When a CdHg2Te3(110) slab in F222 (t_film = 4.5 Å) is calculated with hybrid DFT (HSE06), the calculated band gap is 0.00 eV.
We ran hybrid DFT (HSE06) on an Ag5Se(10-10) slab in P-62m (t_film = 13.1 Å) and found that its calculated band gap is 0.00 eV.
When a BaMgAuAg(11-20) slab in R3m (t_film = 9.5 Å) is calculated with DFT (r2SCAN), the calculated band gap is 0.00 eV.
We ran r2SCAN+D3(BJ) on Pt4S6TeSe in Cm and found that its calculated band gap is 0.25 eV.
We ran hybrid DFT (HSE06) on Ti2Nb4Ni9 in Cm and found that its calculated band gap is 0.00 eV.
We ran hybrid DFT (HSE06) on an InGa4AlSb6(010) slab in Cm (t_film = 19.6 Å) and found that its calculated band gap is 1.20 eV.
We ran hybrid DFT (HSE06) on the (100) surface of Y2Sc2AlN5 in C2/m (14.1 Å film) and found that its calculated band gap is 0.34 eV.
When a Eu2O2S(11-20) slab in P-3m1 (t_film = 7.7 Å) is calculated with hybrid DFT (HSE06) (remark: doubtful), the calculated band gap is 1.49 eV.
When a slab cut parallel to the (10-10) plane of Zr3O (t ≈ 8 Å, outermost O atoms replaced with N) is calculated with hybrid DFT (HSE06), the calculated band gap is 0.00 eV.
When Ba2AgAuAs2 in P-6m2 is calculated with DFT-PBEsol, the calculated band gap is 0.00 eV.
When the (11-20) surface of TiPd4Al3 in R-3m (10.9 Å film) is calculated with HSE12, the calculated band gap is 0.00 eV.
When HfAu2Al in P63/mmc is calculated with hybrid DFT (HSE06), the calculated band gap is 0.00 eV.
When a 2D sheet of PdSeICl in P-1 (2-layer-thick film) is calculated with rev-vdW-DF2 (remark: doubtful: the cells may differ in a second way, such as a distortion that only some of them made, so their differences needn't come from the stated change), the calculated band gap is 0.74 eV.
We ran r2SCAN+D4 on a KNaZnO2(001) slab in C2/c (t_film = 8.9 Å) and found that its calculated band gap is 2.17 eV.
When a LiSb3O4Cl2(110) slab in Amm2 (t_film = 3.7 Å) is calculated with hybrid DFT (HSE06), the calculated band gap is 3.94 eV.
We ran DFT-PBEsol on Ti8Ir2Ga in C2/m and found that its calculated band gap is 0.00 eV.
We ran HISS+SOC on GaAl2Sb3 in Cc and found that its calculated band gap is 1.58 eV.
When 2H-VS2 in P63/mmc is calculated with DFT (LDA), the calculated band gap is 0.00 eV.
When a slab cut parallel to the (11-20) plane of Ni2CuIn2 (about 8 Å thick, orientation given in the ordered crystal's axes, with tin in place of the outermost indium) is calculated with hybrid DFT (HSE06), the calculated band gap is 0.00 eV.
We ran HSEsol on Hf4AuGeN2 in P-6m2 and found that its calculated band gap is 0.00 eV.
We ran hybrid DFT (HSE06) on a Pt6Ni5P(001) slab in Immm (t_film = 5.7 Å) and found that its calculated band gap is 0.00 eV.
When Ag2In4AsPTe4 in C222 is calculated with DFT (r2SCAN), the calculated band gap is 0.18 eV.
We ran HISS on CaPdCuGa2 in I-4m2 and found that its calculated band gap is 0.00 eV.
We ran hybrid DFT (HSE06) on an YSc2Sb3(100) slab in I4/mmm (t_film = 6.3 Å) and found that its calculated band gap is 0.00 eV.
We ran HSE06+D3 on HfTiPt2S8 in P2/m and found that its calculated band gap is 1.37 eV.
When Cs3PS3 in R3m is calculated with M08-SO, the calculated band gap is 4.76 eV.
When a Sc3RhCo2(101) slab in P4/mmm (t_film = 5.9 Å) is calculated with PBEsol+DMFT, the calculated band gap is 0.00 eV.
When a WPtAu(100) slab in P4/nmm (t_film = 6.9 Å) is calculated with HSEsol, the calculated band gap is 0.00 eV.
We ran HSEsol on the (110) surface of Mo4Cr5 in I4/mmm (6.3 Å film) and found that its calculated band gap is 0.00 eV.
We ran DFT-PBEsol on beta-Mn2V2O7 and found that its calculated band gap is 0.00 eV. In the lab, it shows a band gap of 1.75 eV (beta, monoclinic thortveitite-like, powder, UV-vis diffuse reflectance).
When an YRh4Ge2(001) slab in P42/mnm (t_film = 9.6 Å) is calculated with HISS, the calculated band gap is 0.00 eV.
We ran OFR2 on a (110) film of PtPdCu2 (about 8 Å thick) and found that its calculated band gap is 0.00 eV.